DFT results

When a neutral tungsten monovacancy (VW) (site 2 of 3) in TaW3S8 (space group #25) (24-atom cell, from the pure elements) is calculated with PBE+D3(BJ), the energy of formation is 6.43 eV. We ran LAK on Bi substituting for Si in SiO2 (space group R32) (1 in 9) and found that its cell spin magnetic moment is 1 μ_B and its maximum local spin moment is 0.201 μ_B. We ran HSE03 on tin-site aluminum (AlSn) (site 2 of 2) in PbSn2C3 (space group #156) (1 in 8) and found that its calculated maximum gap around the Fermi energy is 0.778 eV and its calculated gap between the highest occupied and lowest unoccupied levels is 0.000 eV. When AuAg3 (space group #166) is calculated with DFT (LDA) (remark: doubtful: it includes the strain energy of another functional's geometry), the ΔE_f is -0.02 eV atom⁻¹. We ran DFT (LDA) on the (0001) Cu2HfP2 surface (space group #164) (18.3 Å film) and found that its WF is 4.79 eV. We ran DFT-PBE on indium-site germanium (GeIn) (site 1 of 3) in In3Al2As4Sb (space group #1) (1 in 9) and found that its calculated gap between the highest occupied and lowest unoccupied levels is 0.000 eV. When a thin (110)-oriented layer of Fe3Al (about 8 Å thick) is calculated with DFT-PBE, the net magnetic moment μ is 1.68 μB per atom. We ran DFT-PBEsol on the (11-20) LaNi2Si surface (space group #166) (6.0 Å film) and found that its WF is 3.72 eV. When a two-dimensional structure of ZnSiS3 (space group #160) (3 layers) is calculated with DFT-PBEsol (remark: doubtful), the WF is 6.42 eV. We ran DFT-PBE on the (11-20) Ge3C surface (space group #156) (5.5 Å film) (remark: doubtful) and found that its WF is 4.27 eV. When CoPdGeSi (space group #4) is calculated with MACE-MPA-0 (machine-learned potential), the G_Hill is 45.15 GPa and the isotropic Young's modulus in the Voigt–Reuss–Hill (VRH) scheme is 119.6 GPa. We ran DFT-PBE on Ge4Si (space group #12) and found that its calculated maximum gap around the Fermi energy is 0.379 eV and its calculated gap between the highest occupied and lowest unoccupied levels is 0.379 eV. Measurements on Ge0.8Si0.2 (alloy, Fd-3m) find a band gap of 0.86 eV (single crystal). We ran DFT-PBE on the (010) surface of ZrTiSi2 (space group P21/m) (5.6 Å film) and found that its mean nearest-neighbour distance is 2.507 Å, its film thickness t from the outermost nuclear positions is 3.935 Å and its closest atom–atom distance is 2.390 Å. We ran DFT-PBE on LaNiGa2 (space group #65) and found that its a-axis length is 4.269 Å, its unit-cell parameter b is 17.73 Å, its unit cell dimension c is 4.249 Å, its ρ_calc is 6.961 g cm⁻³, its mean nearest-neighbour distance is 2.646 Å and its closest atom–atom distance is 2.428 Å. We ran DFT (r2SCAN) on the (10-10) LiCaP surface (space group #189) (6.0 Å film) (remark: doubtful: it includes the strain energy of another functional's geometry) and found that its surface energy per unit area is 1.13 J m-2. We ran DFT (r2SCAN) on the (001) FeB-type ZrSi surface (10.6 Å film) and found that its mean nearest-neighbour distance is 2.574 Å, its film thickness t from the outermost nuclear positions is 9.489 Å and its closest atom–atom distance is 2.409 Å. When the (110) rock salt LiCl surface (space group #225) (14.3 Å film) is calculated with LAK, the EA is 1.33 eV. We ran DFT-PBEsol on ThGe2 (space group #65) and found that its DOS within ~0.2 eV of E_F is 0.388 states/eV per atom. We ran hybrid DFT (HSE06) on a neutral Te vacancy (site 5 of 6) in a sheet of Bi2InSbTe6 (20-atom cell) (remark: doubtful) and found that its EA is 4.53 eV. We ran MACE-MPA-0 (machine-learned potential) on the (010) orthorhombic Co2P surface (3.5 Å film) and found that its surface energy per unit area is 2.12 J m-2. We ran MACE-MPA-0 (machine-learned potential) on Mg4Zn3O7 (space group #12) and found that its G_Hill is 88.75 GPa, its isotropic Young's modulus in the Voigt–Reuss–Hill (VRH) scheme is 225.0 GPa, its VRH Poisson's ratio is 0.268, its polycrystalline longitudinal elastic wave velocity v_l is 7.578 km s⁻¹, its v_t (polycrystal) is 4.268 km s⁻¹ and its Debye temperature from elastic wave velocities is 659.1 K. We ran DFT-PBE on the (001) InScO3 surface (space group #12) (13.3 Å film) and found that its EA is 3.83 eV. When Zn3SSeTe (space group #156) is calculated with DFT-PBEsol, the a-axis length is 4.021 Å, the unit cell dimension c is 9.853 Å, the ρ_calc is 5.231 g cm⁻³, the mean nearest-neighbour distance is 2.408 Å and the closest atom–atom distance is 2.324 Å. We ran MACE-MPA-0 (machine-learned potential) on the (100) surface of VO2(R) (11.3 Å film) and found that its surface energy per unit area is 0.77 J m-2. We ran DFT-PBE on the (110) surface of VMnB8 (space group P2/m) (4.9 Å film) (remark: doubtful) and found that its WF is 4.64 eV. We ran HSE06@PBE on the (11-20) ferroelectric LiNbO3 surface (space group #161) (7.8 Å film) and found that its calculated energy band gap is 4.92 eV. When bulk LiNbO3 (R3c) is measured, the optical gap is 3.83 eV (optical absorption). When β-Y2Si2O7 (space group C2/m) is calculated with DFT-PBEsol (remark: doubtful: it includes the strain energy of another functional's geometry), the ΔE_f is -3.27 eV atom⁻¹. When LaLuAl2O6 (space group R3) is calculated with HSE06@PBE (remark: doubtful), the calculated energy band gap is 7.80 eV. When zinc-site gallium (GaZn) (site 2 of 2) in MgZn3O4 (space group #38) (1 in 12) is calculated with DFT-PBE, the a-axis length is 3.299 Å, the unit-cell parameter b is 7.964 Å, the unit cell dimension c is 7.909 Å, the ⟨d⟩ from the doped site to its 4 NNs is 1.910 Å and the relative variation of the volume per atom is 0.694 %. We ran DFT-PBEsol on normal spinel Mg2SnO4 (space group Fd-3m) and found that its a-axis length is 8.580 Å, its ρ_calc is 4.864 g cm⁻³, its mean nearest-neighbour distance is 2.006 Å and its average bond length from Sn to its 4 closest atoms is 1.976 Å. When Mg2SnO4 (Fd-3m) is measured, a = 8.638 Å (spinel, quenched from 900 C) and the density is 4.74 g/cm³. When the (100) YPtGa3 surface (space group #119) (8.1 Å film) is calculated with DFT (r2SCAN) (remark: doubtful: it includes the strain energy of another functional's geometry), the surface energy per unit area is 1.26 J m-2. We ran DFT (LDA) on a two-dimensional structure of ZrTiP2Cl2 (space group #25) (1 layer) (remark: doubtful) and found that its WF is 5.76 eV.